We ran PBE on HfZrGeSiO8 [I-4] and found that its lattice constant a is 4.832 Å, its lattice constant c is 10.61 Å, its density is 6.682 g/cm³, its mean distance to the nearest neighbour is 1.799 Å, its shortest distance from Zr to its first shell of neighbours is 2.183 Å and its longest distance from Zr to its first shell of neighbours is 2.253 Å.

Measurements on unstrained AgCl (face-centred cubic, Fm-3m) find a band gap of 3.3 eV. We ran B3PW91 on rock-salt AgCl (uniaxially strained by +1.6% along [001]) and found that its calculated band gap is 2.18 eV.

When ilmenite (FeTiO3) is calculated with vdW-DF-C09, the net magnetic moment is 0.80 μB/atom.

We ran PBEsol on Zn2SeTe [R3m] (+1% biaxial strain in the (0001) plane) and found that its lattice constant a is 4.186 Å, its lattice constant c is 20.16 Å, its density is 5.492 g/cm³, its mean distance to the nearest neighbour is 2.498 Å, its shortest distance from Te to its first shell of neighbours is 2.593 Å and its longest distance from Te to its first shell of neighbours is 2.627 Å.

When cubic SnK2Br6 [Fm-3m, #225] (+1.6% (001) biaxial strain) is calculated with AM05, the mean electron effective mass is 0.33 m_e.

We ran PBEsol on WTi4C5 [R-3m, #166] and found that its volume is 10.0 Å³/atom.

We ran r2SCAN+rVV10 on SnZnTi2 [Pmmm, #47] (under 3 GPa pressure) and found that its density of states within about 0.2 eV of the Fermi level is 0.653 states/eV per atom and its mean Fermi velocity is 3.662 10⁵ m/s.

We ran PET-OMat-S (machine-learned potential) on Ni2CdSiO6 [P-3m1, #164] (remark: doubtful: it relaxed to a cell whose proportions differ from the given one's by over 8%; without LO-TO splitting) and found that its highest zone-center phonon frequency is 663 cm-1.

When Nb4Se3 [R-3m, #166] (lattice fixed to that of Bi4Se3) is calculated with PBE, the density of states within about 0.2 eV of the Fermi level is 0.513 states/eV per atom.

When AlGaTl4Sb6 [Pm, #6] is calculated with r²SCAN (remark: doubtful), the density of states within about 0.4 eV of the Fermi level is 0.078 states/eV per atom.

We ran PBE+U on LiFeGeO4 [P6222] and found that its net magnetic moment is 0.24 μB/atom.

When AlGa2Sb2As [P3m1, #156] is calculated with revTPSS, the calculated band gap is 0.00 eV.

We ran LAK on InPd2Ni2Au2Ge [P3m1, #156] (remark: doubtful) and found that its density of states within about 0.4 eV of the Fermi level is 0.686 states/eV per atom.

Measurements on NiGe (Pnma) find a volume of 13.40 Å³/atom (diffraction). When orthorhombic NiGe [Pnma] is calculated with PET-OMat-S (machine-learned potential), the volume is 13.6 Å³/atom.

We ran optB88-vdW on TaBiCa2O6 [I4/m, #87] (under 8 GPa pressure) and found that its hole mass (harmonic mean over directions) is 0.514 m_e.

Experimentally, CuBr (F-43m) has a band gap of 2.91 eV (zinc blende, 300 K). We ran GW (G0W0@PBE) on zinc-blende CuBr and found that its calculated band gap is 0.97 eV.

We ran PBE+U on NiPdRbF5 [Imma, #74] and found that its largest spin moment on one atom is 1.830 μB.

When HgZnMg2STe3 [Pmm2, #25] (+1% (001) biaxial strain) is calculated with r²SCAN, the lattice constant a is 4.418 Å, the lattice constant b is 9.026 Å, the lattice constant c is 6.017 Å, the density is 5.048 g/cm³, the mean distance to the nearest neighbour is 2.601 Å and the shortest distance from Zn to its first shell of neighbours is 2.511 Å.

When Ti3NbO8 [C222, #21] is calculated with PBE, the lattice constant a is 5.464 Å, the lattice constant b is 9.736 Å, the lattice constant c is 5.466 Å, the density is 4.163 g/cm³, the mean distance to the nearest neighbour is 1.970 Å and the shortest distance from Ti to its first shell of neighbours is 1.948 Å.

Experimentally, GaCuO2 (R-3m) has a volume of 11.32 Å³/atom (diffraction). We ran PET-MAD-S 1.6+D3(BJ) (machine-learned potential) on 2H-GaCuO2 and found that its volume is 10.8 Å³/atom.

We ran MACE-MPA-0 (machine-learned potential) on a sheet of NbTeSe and found that its lowest optical phonon at the zone centre (negative if imaginary) is 105.9 cm⁻¹.

When Ge5Si2C [P3m1, #156] (uniaxially strained by +1.5% along [11-20]) is calculated with MACE-MPA-0 (machine-learned potential), the energy relative to the unstrained cell is 1.364 meV/atom and the uniaxial stress, positive in tension is 1.486 GPa.

When BaSe (Fm-3m) is measured, the static permittivity is 10.7. When rock-salt BaSe [Fm-3m, #225] is calculated with PBE, the static dielectric constant is 14.1.

We ran MACE-MPA-0 (machine-learned potential) on CdZnBe10O12 [P1, #1] and found that its volume is 8.2 Å³/atom.